K2MnTe2 (space group Ibam) | DFT-PBE | atomic volume: 37.6 Å3/atom; vs measured: volume 36.25 Å³/atom (diffraction)
Al$_{3}$AsP$_{2}$ (space group P3m1), point defect $\mathrm{Ti_{Al}}$ (next to 4 P), on 1 of 12 sublattice sites | DFT-PBEsol | substitution energy E$_{sub}$: 0.94 eV